Within HSE06, diamond cubic Si is found to have a volume of 20.0 Å³/atom. In the lab, Si (Fd-3m) shows a volume of 20.02 Å³/atom (diffraction). Within SCAN+rVV10, hexagonal ordered InBr1.5I1.5 (space group P-6) (at 3 GPa) is found to have a volume of 31.7 Å³/atom. monoclinic Ag5SbS4 (space group C2/m) (+1% uniaxial strain along [100]) was studied in MACE-MPA-0 (machine-learned potential), where its volume equals 20.6 Å³/atom. In experiments on unstrained Ag5SbS4 (Cmc21), the volume is 21.06 Å³/atom (diffraction). trigonal YGeTaO6 (space group P-31m) was studied in SevenNet-l3i5 (machine-learned potential), where its volume equals 12.6 Å³/atom. Within PBEsol, Ca4SeTe3 (space group Cmmm) is found to have a volume of 29.8 Å³/atom. monoclinic C4H10 (space group P21/c) (-3.6% biaxial strain in the (001) plane) was studied in rVV10 (remark: doubtful: two programs disagree under rVV10), where its volume equals 6.9 Å³/atom. Within r2SCAN+D3(BJ), triclinic C3H6N8 (space group P-1) is found to have a volume of 8.3 Å³/atom. Measurements on it find a volume of 8.57 Å³/atom (150 K, diffraction). monoclinic Ca3Ga4Si2 (space group C2/m) was studied in r²SCAN, where its volume equals 22.2 Å³/atom. tetragonal KInSe2 (space group I-42d) was studied in vdW-DF3-opt1 (remark: doubtful: it relaxed to a cell whose proportions differ from the given one's by over 8%), where its volume equals 31.3 Å³/atom. Experimentally, KInSe2 (C2/c) has a volume of 31.17 Å³/atom (diffraction). Within PET-OMat-S (machine-learned potential), monoclinic PdMoO4 (space group P2/c) is found to have a volume of 11.9 Å³/atom. Within LDA, NiSbSn (space group R-3m) is found to have a volume of 19.8 Å³/atom. Within PET-OMat-S (machine-learned potential), C11b NbSi2 (space group I4/mmm) is found to have a volume of 14.9 Å³/atom. When NbSi2 (P6222) is measured, the volume is 14.60 Å³/atom (diffraction). Within HSE06+D3(BJ), orthorhombic Se (space group Cmme) (at 3 GPa) is found to have a volume of 24.3 Å³/atom. When Se (P21/c) at ambient pressure is measured, the volume is 30.28 Å³/atom (diffraction). orthorhombic ordered Sn0.5Ge0.5S0.25Se0.75 (space group Cmmm) was studied in PBEsol, where its volume equals 23.4 Å³/atom. Within r²SCAN, rhombohedral Sc2Rh4ZnIn (space group R-3m) is found to have a volume of 15.6 Å³/atom. Within rMS-RPBEl, trigonal Lu2C (space group P-3m1) is found to have a volume of 21.3 Å³/atom. Within PBEsol, orthorhombic Ta2O5 (space group Pmmn) (-1% uniaxial strain along [100]) is found to have a volume of 13.8 Å³/atom. Experimentally, unstrained Ta2O5 (Pmmm) has a volume of 12.73 Å³/atom (diffraction). Within r2SCAN+rVV10, trigonal TiMoSe2Te2 (space group P3m1) is found to have a volume of 24.1 Å³/atom. Within PBEsol+SOC, HfAgZn2 (space group Fm-3m) is found to have a volume of 16.0 Å³/atom. Within HSE06+D3, monoclinic S (space group C2/c) (-0.75% biaxial strain in the (100) plane) is found to have a volume of 27.8 Å³/atom. As measured, unstrained S (Fddd) has a volume of 26.15 Å³/atom (293 K, diffraction). orthorhombic SrCd6ZnAg3 (space group Amm2) (at 4 GPa) was studied in r²SCAN, where its volume equals 20.8 Å³/atom. monoclinic C3ClN (space group P21/m) (at 4.5 GPa) was studied in r2SCAN+D3(BJ), where its volume equals 13.7 Å³/atom. tetragonal Cd8Al (space group I4/mmm) was studied in PBEsol, where its volume equals 20.6 Å³/atom. double perovskite Ba2CdWO6 (space group Fm-3m) (at 6 GPa) was studied in PBEsol, where its volume equals 13.9 Å³/atom. tetragonal Fe4Al3Ge (space group P4/mmm) was studied in PET-OMat-S (machine-learned potential), where its volume equals 11.9 Å³/atom. tetragonal Pt3HgIn2 (space group P4/mmm) was studied in PET-MAD-S 1.6 (machine-learned potential), where its volume equals 17.6 Å³/atom. Within MACE-MPA-0 (machine-learned potential), orthorhombic Cs2AuBi (space group Cmcm) (+3% biaxial strain in the (100) plane) is found to have a volume of 47.8 Å³/atom. Within r²SCAN, orthorhombic InPSTe2 (space group Imm2) (at 0.5 GPa) is found to have a volume of 27.2 Å³/atom. rock-salt InTe was studied in rSCAN, where its volume equals 30.2 Å³/atom. In the lab, InTe (Fm-3m) shows a volume of 29.22 Å³/atom (diffraction). tetragonal ordered Zr0.5Ti0.5O2 (space group I-4m2) was studied in MACE-MPA-0 (machine-learned potential), where its volume equals 13.4 Å³/atom. trigonal Ni7Cu2 (space group P-31m) (at 8 GPa) was studied in HSE06 (remark: doubtful: the cells may be in different spin or electronic states, so their differences needn't come from the stated change), where its volume equals 10.7 Å³/atom. Within BEEF-vdW, tetragonal TiRu4Ge3 (space group I4/mmm) is found to have a volume of 14.1 Å³/atom.